Au2Ag6Sb, (010) surface slab, about 13 Å thick (on the ordered crystal's own axes), with Hg for the outermost Ag by DFT (PBEsol) → work function 4.47 eV
Rh2Pd (P-3m1), (0001) surface, 6.6 Å film by DFT (r2SCAN) → density of states within about 0.2 eV of the Fermi level 2.275 states/eV per atom
LaIrAl (Pnma, #62), V_{Al}^{0} defect, 24-atom cell by hybrid DFT (HSE06) → density of states within about 0.4 eV of the Fermi level 0.502 states/eV per atom
La3Rh2AgIn3 (P-62m, #189), (10-10) face, 19.6 Å film by DFT (PBEsol) → surface energy 1.09 J/m2
ScHfIrCo (F-43m, #216), (110) face, 9.0 Å film by DFT (LDA) → density of states within about 0.2 eV of the Fermi level 0.658 states/eV per atom, spin polarisation near the Fermi level -2.78 %, largest spin moment on one atom 0.163 μB
alpha-trisilicon tetranitride, Mg_{Si} defect (site 1 of 2), 1 in 12 by HISS → theoretical widest gap near the Fermi level 4.318 eV, theoretical gap between filled and empty levels 1.995 eV, net spin moment of the cell 2 μB, largest spin moment on one atom 0.621 μB [measured: undoped Si3N4 (P31c): optical gap = 5.6 eV (powder, diffuse reflectance edge)]
KRuPb2O6 (P21/c, #14), (010) face, 9.4 Å film by HSEsol → density of states within about 0.2 eV of the Fermi level 0.061 states/eV per atom, largest spin moment on one atom 1.493 μB
RuCo4NiCu2 (Immm, #71) by DFT (r2SCAN) → formation energy 0.13 eV/atom
Mg5Pt6In (Immm, #71), (001) face, 6.3 Å film by DFT (r2SCAN) → mean distance to the nearest neighbour 2.692 Å, distance between the film's outermost nuclei 4.604 Å, shortest distance between two atoms 2.610 Å
nickel phosphorus triselenide (NiPSe3) (C2/m, #12), two-dimensional structure, 1 layer by rVV10 (remark: not the ground state) → work function 5.04 eV
monoclinic lanthanum monosilicate, Ti_{La} defect (8-fold site), 1 in 8 by r²SCAN+D3(BJ)-ATM → theoretical gap between filled and empty levels 1.338 eV
Ga2Ge2O7 (P21/c, #14), Bi_{Ge} defect, 1 in 8 by r²SCAN+rVV10 → net spin moment of the cell 1 μB, largest spin moment on one atom 0.261 μB
V3CrSe8 (R-3m), sheet, 2 layers by hybrid DFT (HSE06) (remark: doubtful: the cells may be in different spin or electronic states, so their differences needn't come from the stated change) → magnetic moment 0.46 μB/atom
Ta2V3Mo (R-3m), Nb substituting for V, 1 in 12 by rMS-RPBEl (remark: doubtful: it includes the strain energy of another functional's geometry) → substitution energy 0.61 eV
NaTlO2 (I41/amd), (101) surface, 8.5 Å film by WC (remark: doubtful: it includes the strain energy of another functional's geometry) → surface energy 0.62 J/m2
Sc4AsSbBi2 (P2/m, #10), V_{Sc}^{0} defect (next to 2 As, 3 Bi and 1 Sb), 32-atom cell by DFT (PBEsol) → density of states within about 0.4 eV of the Fermi level 0.343 states/eV per atom
Bi3AsSe3 (P21/m), (010) surface, 8.4 Å film by DFT (LDA) (remark: doubtful: it includes the strain energy of another functional's geometry) → surface energy 0.51 J/m2
PbRu2TiO6 (R3, #146), Ga_{Pb} defect, 1 in 4 by DFT (r2SCAN) → density of states within about 0.4 eV of the Fermi level 0.363 states/eV per atom, spin polarisation near the Fermi level -59.15 %, net spin moment of the cell 7 μB, largest spin moment on one atom 0.677 μB
Ga2SiO5 (Cmcm), Ni substituting for Ga, 25% Ni by DFT (r2SCAN) → net spin moment of the cell 1 μB, largest spin moment on one atom 0.850 μB
Ir3Pt (R-3m), (11-20) surface, 5.5 Å film by r²SCAN+rVV10 (remark: doubtful: it includes the strain energy of another functional's geometry) → surface energy 3.31 J/m2
fluorite-type cobalt disilicide, Ti_{Co} defect, 1 in 8 by DFT (r2SCAN) → substitution energy 1.60 eV
Hf3Au2Al (Fd-3m, #227) by vdW-DF-cx (remark: doubtful: it includes the strain energy of another functional's geometry) → formation energy -0.45 eV/atom
CuAg4Al4 (I4/mmm, #139) by DFT (r2SCAN) → theoretical band gap 0.00 eV
SbAlTe3 (P-1, #2), (100) face, 8.1 Å film by revTPSS → ionization potential 5.33 eV
ThPdPb (F-43m), Co substituting for Pd, 1 in 8 by hybrid DFT (HSE06) (remark: doubtful: it includes the strain energy of another functional's geometry) → substitution energy 2.51 eV
Cr3Pd2 (I4/mmm, #139) by DFT (LDA) → density of states within about 0.2 eV of the Fermi level 0.991 states/eV per atom
Sc2HfRu3 (P-3m1), neutral Ru-on-Hf antisite, 36-atom cell by HISS → density of states within about 0.4 eV of the Fermi level 0.408 states/eV per atom
ZrSnPt2S8 (P3m1), neutral Li interstitial, 36-atom cell by r²SCAN0 → theoretical widest gap near the Fermi level 0.678 eV, theoretical gap between filled and empty levels 0.000 eV
Ta5W4Pd (P4/mmm, #123) by DFT (PBEsol) → density of states within about 0.2 eV of the Fermi level 0.796 states/eV per atom, shear modulus (Hill average) 75.07 GPa, Young's modulus (Hill average) 204.9 GPa, elastic constant C11 368.6 GPa, elastic constant C12 210.7 GPa, elastic constant C13 185.5 GPa
SrZrPdTe3 (P21/m, #11), (010) face, 8.2 Å film by DFT (LDA) (remark: doubtful: it includes the strain energy of another functional's geometry) → surface energy 0.72 J/m2
Mg3RhPd2Ga3 (P-62m, #189), Li_{Mg} defect, 1 in 9 by DFT (PBEsol) → density of states within about 0.4 eV of the Fermi level 0.423 states/eV per atom
Ca3Mg2Ag (C2/m, #12), Ag_{Mg}^{0} defect (next to 4 Ag, 8 Ca and 2 Mg), 36-atom cell by DFT (LDA) → density of states within about 0.4 eV of the Fermi level 0.759 states/eV per atom